DFT results

[r2SCAN] fcc copper, nonmagnetic calculation: computed band gap = 0.00 eV [lab value: Cu (Fm-3m): band gap 0 eV (a metal, no gap)]
[HSE06] monoclinic EuCsAsTe3 (space group P21/c, no. 14): computed band gap = 1.36 eV
[HSE06] half-Heusler TiFeTe: computed band gap = 2.03 eV
[HSE06] tetragonal ordered MgSe0.2S0.8 (space group I4/mmm, no. 139): computed band gap = 3.54 eV
[HSE06] cubic TaThN3 (space group Pm-3m, no. 221): computed band gap = 0.88 eV
[r2SCAN+rVV10] Co2(HPO2S)(HPO3)·2H2O (space group Pca21): computed band gap = 1.51 eV
[an optimally tuned hybrid] wurtzite AlN (space group P63mc): computed band gap = 6.48 eV [lab value: band gap 6.02 eV]
[HSE06] rhombohedral YNaTe2 (space group R-3m, no. 166): computed band gap = 1.86 eV
[r2SCANh] monoclinic TcTi15S32 (space group Cm, no. 8): computed band gap = 0.51 eV
[HSE06] orthorhombic Zn2MgO3 (space group Cmc21, no. 36): computed band gap = 3.45 eV [lab value: Zn2MgO3 (alloy, P63mc): band gap 3.99 eV (film, optical transmission)]
[r2SCAN+rVV10] tetragonal Li4OI2 (space group I4/mmm, no. 139): computed band gap = 4.86 eV
[HSE06] tetragonal BeZnSe2 (space group I-42d, no. 122): computed band gap = 3.60 eV
[HSE06] monoclinic ordered MgGeAs0.5P1.5 (space group C2, no. 5): computed band gap = 2.03 eV
[HSE06] rhombohedral tristrontium aluminate (space group R-3m, no. 166): computed band gap = 4.94 eV [lab value: Sr3Al2O6 (Pa-3): band gap 6.3 eV]
[DD-RSH-CAM with spin-orbit coupling] hexagonal GaLuO3 (space group P63cm, no. 185): computed band gap = 6.01 eV
[HSE06] orthorhombic Al2SrSiO3N2 (space group P212121, no. 19): computed band gap = 4.44 eV
[HSE06 with spin-orbit coupling] orthorhombic InZnON (space group Pca21, no. 29): computed band gap = 1.36 eV
[HSE06] triclinic Ta2LaSrO3N3 (space group P1, no. 1): computed band gap = 2.00 eV
[DD-RSH-CAM with spin-orbit coupling] orthorhombic yttrium(III) selenide (space group Fddd, no. 70): computed band gap = 2.39 eV
[HSE06] Ca4Zr4Ge7O24(CO4) (space group P1): computed band gap = 5.71 eV
[r2SCAN+rVV10] triclinic FeBi16Ge16Te47 (space group P1, no. 1): computed band gap = 0.42 eV
[r2SCAN] Fe2Co5Ni5 (space group C2/m): computed band gap = 0.00 eV
[r2SCAN] triclinic Sn3Ti16MnO40 (space group P1, no. 1): computed band gap = 1.61 eV
[DD-r2SCANH with spin-orbit coupling] orthorhombic BZBP (space group Pmn21, no. 31): computed band gap = 8.76 eV
[r2SCAN] triclinic WZr15O32 (space group P1, no. 1): computed band gap = 1.31 eV
[HSE06] cubic tin disulfide (space group Fd-3m, no. 227): computed band gap = 2.07 eV [lab value: SnS2 (berndtite, P-3m1): band gap 2.1 eV]
[HSE06] triclinic barium pyrovanadate (space group P-1, no. 2): computed band gap = 5.15 eV [lab value: band gap 3.09 eV (powder, UV-visible absorption edge)]
[r2SCAN] cubic Mo2Nd3Li3O12 (space group Ia-3d, no. 230) (remark: 4f levels left out): computed band gap = 2.91 eV
[HSEsol] tetragonal Sn7GaMg8As16 (space group I-4, no. 82): computed band gap = 0.00 eV
[HSE06] Bi15AlZr16O56 (space group R-3m): computed band gap = 3.95 eV
[HSE06] rhombohedral yttrium oxide (space group R-3c, no. 167): computed band gap = 6.05 eV [lab value: Y2O3 (cubic, Ia-3): band gap 5.6 eV]
[HSE06] tetragonal ordered Hg0.5Cd0.5Se (space group P-4m2, no. 115): computed band gap = 0.64 eV